Ti3GaAl2 (space group P2/m, No. 10); MACE-MPA-0 (machine-learned potential); polycrystalline shear modulus in the Voigt-Reuss-Hill approximation 70.83 GPa; Young's modulus (Voigt–Reuss–Hill average) 178.6 GPa
fcc Hf (110), film 18.7 angstroms in thickness; PBE; N(E) within ~0.2 eV of E_F 1.365 states/eV per atom
In4TeSeS2 (space group Cm, No. 8); PET-MAD-S 1.6+D3(BJ) (machine-learned potential); lowest q = 0 optical phonon frequency ν_opt (minus sign if imaginary) 36.54 cm^-1
Hf4ZrS10 (space group C2/m, No. 12); MACE-MPA-0+D3(BJ) (machine-learned potential); mean atomic volume 22 A^3/atom
Pb5Se4Te (100) (space group C2/m, No. 12), film 6.3 angstroms in thickness; HSE06@PBE; computed E_gap 1.0 eV
Pb4SnSe5 (space group I4/mmm); MACE-MPA-0 (machine-learned potential); mean atomic volume 30 A^3/atom
Pb3S2Se (space group Immm, No. 71); LDA (remark: doubtful: the gap is so narrow that the bands may be inverted); reciprocal of the direction-averaged inverse hole effective mass 0.091 m_0
GaS (space group R-3m), sheet, 2 layers; HSE06@PBE; computed minimum direct energy gap 3.054 eV; vs experiment: GaS (3-layer polytype, R-3m): band gap = 2.55 eV (film, room-temperature photoluminescence)
VTeSe (space group P3m1, No. 156), isolated sheet, N = 3 layers; PBE+D3(BJ); magnetization M 0.3 μB/atom
Ge2TiSiN4O2 (space group P1, No. 1); LDA (remark: doubtful: it includes the strain energy of another functional's geometry); ΔE_f -1.3 eV/atom
Mg2SiO4 (space group I4_1/amd, No. 141), Al dopant on a Si site, on 1 of 4 sublattice sites; PBEsol; total spin moment m_s of the cell 0.999 μ_B; largest on-site spin moment 0.120 μ_B
stannite-type CuZn2GaS4, Sn dopant on a Ga site, on 1 of 4 sublattice sites; WC (remark: doubtful); total spin moment m_s of the cell 0.000 μ_B; largest on-site spin moment 0.000 μ_B
wurtzite AlN (10-10) (space group P6_3mc, No. 186), film 10.8 angstroms in thickness; r²SCAN+rVV10; ionization potential (IP) 5.9 eV; vs experiment: AlN (P63mc): ionisation energy = 9.5 eV (air-exposed epitaxial film, unchanged after sputter and anneal, synchrotron ARUPS)
Ti2C (space group I4_1/amd, No. 141); SCAN; N(E) within ~0.4 eV of E_F 0.654 states/eV per atom
TaNbBi2 (space group Pc, No. 7); PBE; mean atomic volume 23 A^3/atom
MgZnO2 (space group C2, No. 5), Ga dopant on a Zn site (site 3 of 3), on 1 of 9 sublattice sites; r²SCAN (remark: doubtful: it includes the strain energy of another functional's geometry); energy of substitution 0.5 eV
GaGeTe (space group R-3m); PBE+D3(BJ) (remark: doubtful: the gap is so narrow that the bands may be crossed or inverted); computed E_gap 0.0 eV
TiS2 (space group P-3m1), sheet, 5 layers; PBE+D2; N(E) within ~0.2 eV of E_F 0.167 states/eV per atom
TiP (space group P6_3/mmc, No. 194); LDA; computed E_gap 0.0 eV
TaNb4N5 (space group P-6m2, No. 187), W dopant on a Ta site, on 1 of 4 sublattice sites; r²SCAN; length of lattice vector a 2.945 Å; unit-cell parameter c 14.38 Å; average distance from the dopant site to its 6 nearest neighbors 2.195 Å; change in cell volume per atom -0.347 %
HfZr2CN2 (space group P-3m1), (10-10) surface, 5.6 Å film; PBEsol; N(E) within ~0.2 eV of E_F 0.555 states/eV per atom
Sc5InN6 (space group P2/m, No. 10), S dopant on a N site (site 3 of 4), on 1 of 12 sublattice sites; MACE-MPA-0+D3(BJ) (machine-learned potential); energy of substitution 0.9 eV
HfTa2C3, (001) film, about 10 Å thick ({110} on the underlying cubic axes); PBEsol; workfunction 4.2 eV
Nb2S3Te (space group Pmn2_1, No. 31), isolated sheet, N = 2 layers; PBE+D3(BJ) (remark: doubtful); workfunction 5.7 eV
AlNi (space group C2/m); r²SCAN; N(E) within ~0.4 eV of E_F 0.419 states/eV per atom
Mg2HfZrTi2O10 (space group Cm); r²SCAN (remark: doubtful); electron effective mass m* 2.99 m_0
In2GaAlO6 (space group P-6m2), neutral Ga-on-In antisite, 30-atom cell; HSE06@PBE; computed widest band gap in the vicinity of the Fermi level 3.063 eV; computed E_LUMO − E_HOMO 3.063 eV
CsLi2Cl3 (space group Cmcm, No. 63), Cd dopant on a Li site, on 1 of 8 sublattice sites; PBEsol; energy of substitution 3.6 eV
Ti3WAl8 (space group Amm2, No. 38), neutral Al vacancy defect (next to 8 Al, 2 Ti and 2 W), pure-element reservoirs, 36-atom supercell; PBEsol; ΔE_f 1.5 eV
CdMg2O3 (space group R3, No. 146); MACE-MPA-0 (machine-learned potential); mean atomic volume 14 A^3/atom
SnS2, neutral S vacancy defect in a sheet, Sn-rich case, periodic cell with 36 atoms; r²SCAN (remark: doubtful: it includes the strain energy of another functional's geometry); ΔE_f 1.3 eV
LuAlO3 (space group R3c), (11-20) surface, 10.5 Å film; PBE; mean nearest-neighbor separation 1.927 Å; geometric slab thickness excluding atomic radii 9.784 Å; separation of the closest pair of atoms 1.812 Å